PET-OMAD-S (machine-learned potential) gives Zn4MgHgS4Se2 [#8] a mean atomic volume of 21.7 Å³ per atom.

DFT (PBEsol) predicts that hexagonal K3Sb has a mean atomic volume of 41.9 Å³ per atom. Experiment gives it a volume of 42.02 Å³/atom (diffraction).

MACE-MPA-0 (machine-learned potential) gives CoFe2Mn2 [#8] a mean atomic volume of 10.9 Å³ per atom.

MACE-MPA-0+D3(BJ) (machine-learned potential) predicts that ordered In0.5Ga0.5Te [#187] has a mean atomic volume of 32.3 Å³ per atom.

r2SCAN meta-GGA gives Zr4PbSnBa2O12 [#38] a mean atomic volume of 14.7 Å³ per atom.

PET-OMat-S (machine-learned potential) predicts that ordered Si0.5Sn0.5 [#25] has a mean atomic volume of 27.8 Å³ per atom.

r2SCAN meta-GGA predicts that Bi2O2Te [#139] has a mean atomic volume of 20.4 Å³ per atom.

r2SCAN+rVV10 predicts that tetragonal BaTiO3 [P4mm] has a mean atomic volume of 12.8 Å³ per atom. In the lab, BaTiO3 (P4mm) shows a volume of 12.86 Å³/atom (diffraction).

PET-OMat-S (machine-learned potential) predicts that rocksalt AgCl has a mean atomic volume of 22.0 Å³ per atom. When it is measured, the volume is 21.33 Å³/atom (diffraction).

RPBE predicts that WC-type MoN [#187] has a mean atomic volume of 10.3 Å³ per atom. When MoN (P63mc) is measured, the volume is 10.01 Å³/atom (diffraction).

MACE-MPA-0 (machine-learned potential) predicts that IrMn3 [#194] has a mean atomic volume of 11.8 Å³ per atom.

PET-OMAD-S (machine-learned potential) gives Ru3Ir [#44] a mean atomic volume of 13.5 Å³ per atom.

DFT (PBE) predicts that AlIn3As2Sb2 [#8] has a mean atomic volume of 31.1 Å³ per atom.

MACE-MPA-0 (machine-learned potential) predicts that Ni2PtCo2 [#160] has a mean atomic volume of 12.2 Å³ per atom.

DFT (PBE) gives face-centered cubic Co a mean atomic volume of 10.8 Å³ per atom. In experiments on it, the volume is 11.17 Å³/atom (diffraction).

MACE-MPA-0 (machine-learned potential) gives ordered Ta0.75Nb0.25P [#5] a mean atomic volume of 15.5 Å³ per atom.